Calculated properties

With an optimally tuned hybrid with spin-orbit coupling, we obtain for Rb2Cd2Si2O7 (P-31m) a calculated energy gap of 5.55 eV.
With r2SCAN, we obtain for LuGaSe2 (R3m) a calculated energy gap of 0.95 eV.
With r2SCAN+rVV10, we obtain for wurtzite InP (P63mc) a calculated energy gap of 1.13 eV. Experiment gives InP (P63mc) a band gap of 1.42 eV (nanostructure, 300 K, photoluminescence).
Calculations on Ba2Mn2SbAsF2 (No. 99) with r2SCAN yield a calculated energy gap of 1.03 eV.
With r2SCAN+D4, we obtain for Mo2Se3S (P3m1) a calculated energy gap of 0.85 eV.
With r2SCAN, we obtain for ScAuBe (No. 62) a calculated energy gap of 0.00 eV.
With HSE06, we obtain for Ba2TiPoO6 (No. 148) a calculated energy gap of 3.36 eV.
Calculations on LuSI (No. 59) with HSE06 yield a calculated energy gap of 3.33 eV.